Q: What does r2SCAN meta-GGA give for a vanadium-on-Ti substitution (site 3 of 3) in PbTi₃O₇ in P2₁/m (substituted fraction x = 1/12)?
A: The total spin moment per cell is 1 μ_B.

Q: What does r2SCAN meta-GGA give for the (001) surface of Ta11Ru in Immm (6.9 Å film)?
A: The average DOS within approximately ±0.2 eV of the Fermi level is 1.185 states/eV per atom.

Task: estimate the HSE06 hybrid DFT result for Ca₂Zn₄Ga₃Si in P4̄m2 (remark: doubtful).
Answer: average DOS within approximately ±0.4 eV of the Fermi level 0.257 states/eV per atom

Task: estimate the DFT (PBEsol) result for ε-Au₃In.
Answer: V/N 18 A^3/atom
Measurements on Au3In (Pmmn) find a volume of 17.98 Å³/atom (diffraction).

Q: What does HISS give for the (100) VAlO₃ surface in P2₁/m (19.6 Å thin film) (remark: not the ground state)?
A: The net spin moment is 0.4 μB/atom.

Task: estimate the PET-OMat-S (machine-learned potential) result for a Ga_Pt center (next to 8 Ni and 4 Pt) in Co₂Pt₅Ni₅ in C2/m (substituted fraction x = 1/15).
Answer: ΔE_sub -1.2 eV

Q: What does PET-OMat-S (machine-learned potential) give for ScInMnMoO6 in R3?
A: The single-crystal elastic constant C44 is 43.78 GPa, the highest phonon frequency at q = 0 for the cell used in the calculation is 596.8 cm^-1, the alloy formation enthalpy from the R3 parent compounds Sc₂MnMoO₆ and In₂MnMoO₆ is 6.885 meV/atom, the ν (Hill average) is 0.365, the longitudinal acoustic velocity (polycrystalline average) is 6.255 km/s and the S-wave velocity of the polycrystalline material is 2.884 km/s.

Q: What does MACE-MPA-0 (machine-learned potential) give for TiSiC₂ in P4̄m2?
A: The bulk modulus is 169 GPa.

Task: estimate the DFT-LDA result for the (112̄0) BaAuGe surface in P6̄m2 (6.7 Å thin film) (remark: doubtful: it includes the strain energy of another functional's geometry).
Answer: surface energy σ 1.0 J m-2

Q: What does DD-RSH-CAM give for a V_S⁰ center (site 1 of 7) in ordered Cd₀.₁₂₅Zn₀.₈₇₅S₀.₈₇₅Se₀.₁₂₅ in Pm (cell size N_atoms = 32)?
A: The calculated widest DOS gap near the Fermi level EF is 2.753 eV and the calculated energy separation between the highest filled and lowest empty states is 2.753 eV.

Q: What does GAM give for the (11-20) surface of Ge3Si2C in P3m1 (5.5 Å film)?
A: The average DOS within approximately ±0.2 eV of the Fermi level is 0.253 states/eV per atom.

Task: estimate the r2SCAN+SOC result for RbLiSnF₆ in P312.
Answer: average electron effective mass 0.75 m0

Task: estimate the HSE06 hybrid DFT result for the (110) surface of WTiO4 in I41md (9.5 Å film).
Answer: workfunction 4.7 eV

Q: What does PBEsol+SOC give for a Fe_Mo center (site 4 of 4) in ordered MoS₁.₅Te₀.₅ in Pmm2 (substituted fraction x = 1/8) (remark: doubtful)?
A: The total spin moment per cell is 2.028 μ_B.

Q: What does r2SCAN+D3(BJ)-ATM give for a N_O center (4-fold site) in SrAuO₂ in C2/m (substituted fraction x = 1/12)?
A: The total spin moment per cell is 1 μ_B and the maximum local spin moment is 0.599 μ_B.

Task: estimate the DFT-LDA result for a P_In⁰ center (site 6 of 7) in In₇P₃AsSb₃ in Cm (supercell size: 42 atoms, reference: pure elements) (remark: doubtful: it includes the strain energy of another functional's geometry).
Answer: energy of formation 2.2 eV

Q: What does r2SCAN meta-GGA give for Pd₄AgZn₅ in P4/mmm?
A: The average DOS within approximately ±0.4 eV of the Fermi level is 0.252 states/eV per atom.

Q: What does DFT (PBEsol) give for a V_Si⁰ center in ScFe₄Si₂ in P4₂/mnm (supercell size: 28 atoms, reference: pure elements)?
A: The energy of formation is 3.6 eV.

Task: estimate the DFT (PBEsol) result for RuPt4Pd in P4/mmm.
Answer: average DOS within approximately ±0.4 eV of the Fermi level 1.286 states/eV per atom, GH 104.5 GPa, isotropic Young's modulus in the Voigt–Reuss–Hill (VRH) scheme 279.1 GPa, single-crystal elastic constant C11 452.1 GPa, single-crystal elastic constant C12 180.9 GPa and single-crystal elastic constant C13 223.0 GPa

Q: What does r2SCAN meta-GGA give for a V_N⁰ center (site 1 of 2) in La₃Si₂N₃O₄ in I4̄m2 (supercell size: 48 atoms, reference: pure elements)?
A: The energy of formation is 3.3 eV.

Task: estimate the vdW-DF2 result for a neutral La vacancy (8-fold site) in La3Au8Al3 in P-1 (28-atom cell).
Answer: average DOS within approximately ±0.4 eV of the Fermi level 0.521 states/eV per atom

Task: estimate the r2SCAN meta-GGA result for the (100) surface of MnNi5 in Cmmm (3.5 Å film).
Answer: surface energy σ 2.4 J m-2

Q: What does PET-OMat-S (machine-learned potential) give for BaPd₂Ga in P6₃/mmc?
A: The V/N is 24 A^3/atom.

Q: What does DFT (PBEsol) give for YMnGe in P4/nmm?
A: The formation energy is -0.6 eV per atom.